We ran HSE06 on NaMnO2 (#13) (uniaxial [001] strain of +1.5%, laterally clamped) and found that its largest spin moment on one atom is 3.721 μB. In the lab, unstrained NaMnO2 (C2/m) shows an ordered moment of 2.92 μB (for Mn). When Co2In (#194) is calculated with r²SCAN, the density is 8.951 g/cm³, the mean distance to the nearest neighbour is 2.552 Å, the lattice constant a is 4.371 Å, the lattice constant c is 5.218 Å and the mean distance from the Co site to its first shell of neighbours is 2.766 Å. When Ga4Te2SeS (Pm) is calculated with Hartree-Fock, the calculated smallest direct gap is 6.708 eV. When Ca3SiO5 (I4/mcm) is calculated with GGA-PBEsol, the formation energy is -3.02 eV/atom. As measured, Ca3SiO5 (phase not stated) has a formation enthalpy of -2929.2 kJ/mol (single crystal, 298 K). When Y4P3Bi (#65) is calculated with MS-PBEl, the density of states within about 0.2 eV of the Fermi level is 0.109 states/eV per atom. We ran HSE06 on Rb4CuAgP2 (#12) (C2/m configuration, 100% heteroatomic pairs) and found that its volume is 30.9 Å³/atom. We ran r²SCAN on ZrTaCoSi2 (#119) and found that its formation energy is -0.46 eV/atom. When C (#139) is calculated with rVV10, the density of states within about 0.2 eV of the Fermi level is 0.420 states/eV per atom and the mean Fermi velocity is 7.717 10⁵ m/s. We ran PBEsol+D3 on C8H12P4 (#2) and found that its calculated smallest direct gap is 2.368 eV. When TiCo7 (P-6m2) is calculated with MS-PBEl (remark: doubtful), the density of states within about 0.2 eV of the Fermi level is 0.933 states/eV per atom, the spin polarisation near the Fermi level is -61.96 % and the largest spin moment on one atom is 1.724 μB. When Pb4Cu4TeSSe4 (#2) (biaxially strained by +2.4% in the (100) plane, cell otherwise fixed) is calculated with HSE06, the calculated smallest direct gap is 0.921 eV. When anatase (TiO2) (-1% [100] uniaxial strain) is calculated with HSE06, the calculated smallest direct gap is 4.079 eV, the median energy of the optical transitions is 8.080 eV, the energy relative to the unstrained cell is 0.936 meV/atom and the uniaxial stress, positive in tension is -2.537 GPa. In experiments on unstrained TiO2 (anatase, I41/amd), the smallest direct gap is 3.98 eV (experiment quoted from earlier work).